## TaRhAu [I4mm], -1.2% biaxial strain in the (001) plane
PET-OMat-S (machine-learned potential) results
energy relative to the unstrained cell: 5.248 meV/atom
mean in-plane stress, positive in tension: -4.199 GPa

## CuSnZr6 [Pm-3, No. 200], uniaxial [111] strain of +2%
r2SCAN results
lattice constant a: 5.552 Å
density: 7.081 g/cm³
mean distance to the nearest neighbour: 2.803 Å
shortest distance from Sn to its first shell of neighbours: 3.102 Å
longest distance from Sn to its first shell of neighbours: 3.136 Å
mean transverse strain: -0.599 %

## Cd2Hg3Te5 [I-4m2, No. 119]
PBEsol results
volume: 34 Å³/atom

## hexagonal Ni3Sn, uniaxial [0001] strain of -2%
r2SCAN results
lattice constant a: 5.282 Å
lattice constant c: 4.126 Å
density: 9.819 g/cm³
mean distance to the nearest neighbour: 2.542 Å
shortest distance from Ni to its first shell of neighbours: 2.520 Å
longest distance from Ni to its first shell of neighbours: 2.762 Å
experiment: unstrained Ni3Sn (LT, Mg3Cd type, P63/mmc): a = 5.296 Å (XRD)

## Ag [Fm-3m], -1.5% biaxial strain in the (110) plane
MS-B86bl results
volume: 17 Å³/atom
experiment: unstrained Ag (Fm-3m): volume 17.06 Å³/atom (diffraction)

## CrInO2 [C2/m, No. 12], +1.5% (010) biaxial strain
WC results
net moment: 0.0 μB/atom

## N2PbZr [I-42d, No. 122]
HSE06 results
calculated smallest direct gap: 1.163 eV
hole mass (harmonic mean over directions): 0.643 m_e

## GaIn3Se4 [R3m, No. 160], +1% (0001) biaxial strain
HSE06+D3 results
strain normal to the (0001) plane: -0.630 %

## NaCu2LaAs2 [P-3m1]
r2SCAN results
density: 5.937 g/cm³
mean distance to the nearest neighbour: 2.655 Å
lattice constant a: 4.203 Å
lattice constant c: 8.024 Å
mean distance from the As site to its 3 nearest neighbours: 2.430 Å

## Ag3C6HgKN6 [P312, No. 149]
HLE16 results
hole mass (harmonic mean over directions): 1.635 m_e

## BaSe4Sn2Sr [P2/m, No. 10]
HSE06 results
calculated smallest direct gap: 1.608 eV

## AlLu3O [Pm-3m, No. 221]
HSE06 results
density of states within about 0.2 eV of the Fermi level: 0.527 states/eV per atom

## C7H6N4S3 [P-1, No. 2]
r2SCAN+D3(BJ) results
remark: doubtful: the cell isn't fully relaxed
mean electron mass: 2.57 m_e

## Hg6S4SeTe [P3m1, No. 156]
Stillinger-Weber (force field) results
elastic constant C44: 18.74 GPa
Poisson's ratio (Hill average): 0.350
longitudinal speed of sound in a polycrystal: 3.291 km/s
transverse speed of sound in a polycrystal: 1.581 km/s
elastic Debye temperature: 176.8 K

## GeNbSiZr [Pmmm, No. 47]
PBEsol results
volume: 17 Å³/atom

## Co8MoTaW2 [P3m1, No. 156]
PBEsol+DMFT results
largest lasting moment of a d shell in the paramagnet: 0.326 μB
largest instantaneous moment of a d shell: 1.770 μB
mass enhancement of the quasiparticles: 1.393

## Cd2Hg3Se2TeS2 [Pm], at 3 GPa
r2SCANh results
calculated band gap: 0.6 eV

## HfS8Sn2Ti [P3m1, No. 156]
HSE06+D3(BJ) results
remark: doubtful: it includes the strain energy of another functional's geometry
energy of formation: -1.1 eV/atom

## Au3PS2Te2 [Pc, No. 7], with the lattice vectors of Ag3PTe2S2
PBEsol results
remark: doubtful
hole mass (harmonic mean over directions): 1.546 m_e

## La4Pd3Rh [P-1], P1 order with 25% unlike pairs
r2SCAN results
density of states within about 0.4 eV of the Fermi level: 0.678 states/eV per atom
energy relative to the Cm order: -5.477 meV/atom

## Zr2InN [R3m], on the lattice of Ti2InN
r2SCAN results
density of states within about 0.2 eV of the Fermi level: 0.383 states/eV per atom
mean Fermi velocity: 4.311 10⁵ m/s

## foordite Nb2O6Sn
GW (G0W0@HSE06) results
calculated band gap: 3.4 eV
experiment: band gap 2.4 eV

## AlCu5NiRu [Pmm2, No. 25], under 8 GPa pressure
PBEsol results
density of states within about 0.2 eV of the Fermi level: 0.729 states/eV per atom

## BaHIS [P6_3mc, No. 186]
SevenNet-0 (machine-learned potential) results
energy of formation: -1.4 eV/atom